{"formula": "TaNi6Ga(1 1 3) surface", "sg": "P4/mmm", "case": "without spin polarization", "xc": "DFT-PBEsol", "E_vac − EF [eV]": 4.84}
{"formula": "Sr3Co(CN)3", "sg": "P6_3/m", "xc": "evGW0", "calculated energy gap [eV]": 2.24}
{"formula": "MgCd2ZnTe4", "sg": "I-4", "case": "carriers: electrons", "xc": "HSE06 with spin-orbit coupling where it matters, over all directions", "electron effective mass m* [m₀]": 0.13}
{"formula": "ScRh2Si", "sg": "Cmcm", "case": "(130) surface", "xc": "DFT (r2SCAN)", "E_vac − EF [eV]": 4.27}
{"formula": "hcp Hf(21-30) surface", "xc": "DFT (r2SCAN)", "surface formation energy [J/m²]": 2.05}
{"formula": "Sc7Cu2Te2", "sg": "Imm2", "xc": "r²SCAN+rVV10", "ρ [g/cm3]": 4.81, "decomposition energy (negative if stable) [meV atom⁻¹]": 24, "energy of cohesion [eV atom⁻¹]": 4.49, "Fermi-level density of states [per eV per atom]": 0.76}
{"formula": "RhSn7W8O32(2 0 -1) surface", "sg": "C2", "xc": "DFT (r2SCAN)", "surface formation energy [J/m²]": 0.49}
{"formula": "Nb6RhAu(2 0 1) surface", "sg": "Pm-3", "xc": "DFT-PBEsol", "surface formation energy [J/m²]": 2.68}
{"formula": "Sc2MgO", "sg": "P6_3/mmc", "xc": "r²SCAN+rVV10", "magnetic moment per atom [μ_B/atom]": 0.00}
{"formula": "BaSiF6", "sg": "R-3m", "xc": "r²SCAN+U", "E_form [eV atom⁻¹]": -3.86, "measured": "formation enthalpy -2952 kJ/mol (standard-value table reproduced from Lange's Handbook)"}
{"formula": "Ba7FeNb4V4O24", "sg": "C2", "xc": "hybrid DFT (HSE06)", "calculated energy gap [eV]": 2.49}
{"formula": "Ga4SnSb2Se", "sg": "I-4", "xc": "r²SCAN+rVV10", "E_form [eV atom⁻¹]": -0.21}
{"formula": "Ba3Ta4O12(2 1 1) surface", "sg": "Im-3m", "xc": "DFT (r2SCAN)", "surface formation energy [J/m²]": 1.39}
{"formula": "NaV2O4", "sg": "C2/c", "case": "neutral V vacancy, V-rich", "xc": "r²SCAN+U", "ΔEf [eV]": 3.47}
{"formula": "Hf3MnFe8", "sg": "P3m1", "case": "neutral Fe vacancy", "xc": "DFT (r2SCAN)", "net magnetic moment of the vacancy supercell relative to the pristine supercell [μ_B]": -1.71}
{"formula": "orthorhombic Cu2CdGeS4(0 1 0) surface", "xc": "DD-RSH-CAM, as a correction to r²SCAN+rVV10", "DD-RSH-CAM ionization potential [eV]": 6.22, "DD-RSH-CAM electron affinity [eV]": 3.96}
{"formula": "Ti2Ta2C3(0 0 1) surface", "sg": "C2/m", "xc": "the study of adsorption in HSE06 (starting from r²SCAN's structures)", "CO adsorption energy (HSE06) [eV]": -2.091}
{"formula": "Ag2PS3", "sg": "P2_1/c", "xc": "r²SCAN+rVV10", "volume [Å^3/atom]": 20.6, "measured": "volume 20.92 Å³/atom (diffraction)"}
{"formula": "ZnGaPS", "sg": "R3m", "xc": "r²SCAN+rVV10", "lowest zone-centre optical mode frequency [cm-1]": 76, "frequency of the highest optical mode at the Γ point (LO–TO splitting included) [cm-1]": 407}
{"formula": "LiBa4Mo2N7", "sg": "P2/c", "xc": "DFT (r2SCAN)", "magnetic moment per atom [μ_B/atom]": 0.00}
{"formula": "CaCu4Ga2", "sg": "P42/mnm", "case": "(310) surface", "xc": "RPBE", "remark": "on (310), next to Ca, Cu and Ga", "DFT-RPBE N2 dissociation barrier starting from the gas-phase molecule [eV]": 1.84, "activation barrier Ea for N2(ads) dissociation calculated with the RPBE functional [eV]": 1.95, "DFT-RPBE transition state energy for dissociative chemisorption of N2 [eV]": 1.839, "dissociative chemisorption energy of N2 with fragments on neighbouring sites at the RPBE level [eV]": 0.35}
{"formula": "LaHf2N3(10-12) surface", "sg": "P-3m1", "xc": "DFT (r2SCAN)", "E_vac − EF [eV]": 1.87}
{"formula": "Bi4Si3O12", "sg": "I-43d", "case": "Co interstitial defect", "xc": "the study of a defect (r²SCAN, against HSE06's band edges)", "E_form (mid-gap Fermi level, growth conditions favoring the defect) [eV]": 2.19, "interstitial E_f at EF = Eg/2 (elemental chemical potential) [eV]": 2.16}
{"formula": "WSe7F48(2-1-13) surface", "sg": "R-3", "xc": "r²SCAN+rVV10", "surface formation energy [J/m²]": 0.13}
{"formula": "tetragonal TlInSe2", "sg": "I4/mcm", "xc": "hybrid DFT (HSE06)", "calculated direct gap Eg^dir [eV]": 0.42, "ρ [g/cm3]": 6.85, "measured": "smallest direct gap 1.36 eV (TlSe type, single crystal, forbidden direct transition fit, optical absorption), density 7.18 g/cm³ (tetragonal, single crystal, 293 K)"}
{"formula": "ordered Ba0.25Sr1.75Ti3O8", "sg": "Cm", "xc": "hybrid DFT (HSE06)", "calculated energy gap [eV]": 4.50}
{"formula": "LuSc15Ge16O56", "sg": "R-3m", "xc": "DFT (r2SCAN)", "ρ [g/cm3]": 5.42, "decomposition energy (negative if stable) [meV atom⁻¹]": 0, "energy of cohesion [eV atom⁻¹]": 6.02}
{"formula": "Mg2PdCu3(11-20) surface", "sg": "R-3m", "xc": "DFT (r2SCAN)", "surface formation energy [J/m²]": 1.42}
{"formula": "Na5TlF8(1 0 1) surface", "sg": "Immm", "xc": "r²SCAN+rVV10", "semilocal IP [eV]": 6.46, "electron affinity (semilocal DFT) [eV]": 2.40}
{"formula": "TiP4O12", "sg": "Pbcn", "xc": "DFT (r2SCAN)", "calculated energy gap [eV]": 3.32}
{"formula": "KHoO2", "sg": "R-3m", "case": "substitutional Mo impurity at the Ho site", "xc": "the study of a defect in HSE06 (with r²SCAN's lattice and size correction)", "remark": "4f levels left out", "EC − ED (HSE06) [eV]": 2.49, "acceptor transition level of the defect above the valence band maximum (HSE06) [eV]": 5.33, "deepest defect energy level above the VBM or below the CBM, whichever is closer (DFT-HSE06) [eV]": 2.49}
{"formula": "Bi3Sb", "sg": "R3m", "xc": "r²SCAN+rVV10", "ρ [g/cm3]": 9.06, "decomposition energy (negative if stable) [meV atom⁻¹]": 9, "energy of cohesion [eV atom⁻¹]": 2.61, "Fermi-level density of states [per eV per atom]": 0.06}